Computed values

| formula | space group | case | method | remark | result | measured |
|---|---|---|---|---|---|---|
| ZrF$_{4}$ | Fdd2 | - | HSEsol+SOC | - | theoretical smallest direct gap 8.420 eV | - |
| Ta$_{2}$Nb$_{2}$AsN$_{3}$ | Pmm2 | - | PBEsol | without LO-TO splitting | highest zone-center phonon 544 cm⁻¹ | - |
| perovskite GdScO$_{3}$ | - | - | HSE06 | - | volume 12.5 Å³ per atom | volume 12.47 Å³/atom (diffraction) |
| Cs$_{3}$AuBr$_{2}$ | I4/mmm | - | r²SCAN | - | theoretical band gap 3.09 eV | - |
| ZrSnSSe$_{3}$ | Cm | - | r2SCAN+rVV10 | - | volume 25.3 Å³ per atom | - |
| SrZrSO$_{6}$ | P312 | strained +3.6% in shear between [11$\bar{2}$0] and [0001] | r²SCAN | without LO-TO splitting | highest zone-center phonon 754 cm⁻¹ | - |
| LiBO2 | I-42d | - | r2SCAN+D3(BJ)-ATM | - | highest zone-centre vibration of the computed cell 973.5 cm⁻¹ | - |
| TaRu$_{3}$Ge$_{2}$ | P4/mmm | +1.6% [001] uniaxial strain, lateral dimensions fixed | PBEsol | - | mean distance to the nearest neighbour 2.614 Å; shortest distance from Ge to its first shell of neighbours 2.573 Å; longest distance from Ge to its first shell of neighbours 2.620 Å | - |
| Ag4Sc | I4/m | - | HSE06 | - | density of states within about 0.2 eV of the Fermi level 0.290 states/eV per atom | - |
| Ir$_{2}$Cu$_{2}$Pd | R$\bar{3}$m | - | LDA | - | volume 12.9 Å³ per atom | - |
| CdHgSTe | R3m | - | HISS | - | theoretical smallest direct gap 0.245 eV | - |
| HfZrSe2Te2 | P-3m1 | -1% biaxial strain in the (0001) plane | r2SCAN+D3(BJ) | - | strain normal to the (0001) plane 0.446 % | - |
| delta-WN | - | - | PET-OMAD-S (machine-learned potential) | - | volume 10.1 Å³ per atom | volume 10.23 Å³/atom (diffraction) |
| IrO$_{2}$ | P4$_{2}$/mnm | +1.5% [001] uniaxial strain | LAK | - | density of states within about 0.2 eV of the Fermi level 0.517 states/eV per atom; energy relative to the unstrained cell 3.677 meV/atom; uniaxial stress, positive in tension 7.504 GPa | - |
| Ta2RhPd | P4/mmm | - | PBEsol | without LO-TO splitting | highest zone-center phonon 200 cm⁻¹ | - |
| Y$_{2}$ScRh$_{3}$ | P4/mmm | - | r²SCAN | - | density of states within about 0.2 eV of the Fermi level 0.422 states/eV per atom; Drude plasma energy (mean over directions) 4.969 eV; Drude plasma energy (in the basal plane) 4.785 eV; Drude plasma energy (along c) 5.317 eV; resistivity times mean free path, ρλ (mean over directions) 14.40 10⁻¹⁶ Ω m²; resistivity times mean free path, ρλ (in the basal plane) 15.49 10⁻¹⁶ Ω m² | - |
| AlGa$_{2}$AsO$_{7}$ | Cm | - | r2SCAN+D3(BJ) | - | electron effective mass 0.35 electron masses | - |
| TiTa$_{2}$W$_{3}$N$_{6}$ | P3m1 | - | r2SCAN+D3(BJ) | - | formation energy -0.90 eV per atom | - |
| CsRbCdCa2O4 | Cm | - | r²SCAN | without LO-TO splitting | highest zone-center phonon 439 cm⁻¹ | - |
| PdAl$_{2}$ | P$\bar{6}$2m | - | LAK | - | volume 15.3 Å³ per atom | - |
| TiVN | P3m1 | - | r²SCAN | - | density of states within about 0.2 eV of the Fermi level 0.376 states/eV per atom; mean Fermi velocity 2.432 10⁵ m/s; Drude plasma energy (mean over directions) 2.397 eV; Drude plasma energy (in the basal plane) 2.246 eV; Drude plasma energy (along c) 2.674 eV; resistivity times mean free path, ρλ (mean over directions) 25.51 10⁻¹⁶ Ω m² | - |
| NaAlMo$_{2}$O$_{8}$ | P$\bar{3}$m1 | - | mBEEF | - | formation energy -2.50 eV per atom | - |
| Zn$_{3}$Ge$_{3}$P$_{3}$SbAs$_{2}$ | Cm | - | vdW-DF-cx | doubtful: it includes the strain energy of another functional's geometry | energy of mixing from ZnGePAs and ZnGePSb in the R3m structure 0.027 meV/atom | - |
| MgHgSn$_{2}$As$_{4}$ | I$\bar{4}$ | - | PET-OMat-S (machine-learned potential) | - | volume 29.2 Å³ per atom | - |